DFT results

crystal & symmetry & system & method & remark & ionization potential [eV] & measured \\
\hline
ordered ZnSe$_{0.2}$Te$_{0.8}$(11-20) slab & R3m, no. 160 & 8.5 Å thick film & r2SCAN & - & 5.54 & - \\
CdHgBe$_2$S$_4$(11-20) slab & P3m1, no. 156 & 5.6 Å thick film & PBE+D3(BJ) & - & 5.80 & - \\
SnGeSeTe(110) slab & P4mm, no. 99 & 5.9 Å thick film & HSE06@PBE & doubtful: the step to a band edge, which was taken from another method's bands, may not hold here & 4.40 & - \\
KBiS2 & R-3m & (11-20) surface, 12.3 Å film & PBEsol & - & 4.49 & - \\
ordered Ge$_{0.5}$Si$_{0.5}$O$_2$(100) slab & Pmn2$_1$, no. 31 & 4.2 Å thick film & HSE06@PBE & - & 8.56 & - \\
3R-MoTe2 & R3m & sheet, 3 layers & LDA & doubtful & 4.97 & MoTe2 (P63/mmc): ionisation energy 4.9 eV ((0001) face, photoemission) \\
Ga$_2$AlAsSb$_2$(11-20) slab & P3m1, no. 156 & 6.5 Å thick film & revPBE & - & 4.66 & - \\
In2AlN3 & Imm2 & (010) surface, 5.1 Å film & HSE06@PBE & - & 5.47 & - \\
1T-HfSe$_2$ & P-3m1, no. 164 & 2D sheet, 2 layers thick & HSE06@PBE & - & 5.90 & - \\
rutile HfO$_2$(001) slab & - & 9.6 Å thick film & LDA & - & 6.44 & - \\
Pb4SnS4Se & I4mm & (100) surface, 8.5 Å film & PBE & - & 4.61 & - \\
chalcopyrite CuInSe2 & I-42d & (110) surface, 8.2 Å film & LDA & - & 5.28 & CuInSe2 (I-42d): ionisation energy 5.65 eV (single crystal, (011) face, photoelectron spectroscopy) \\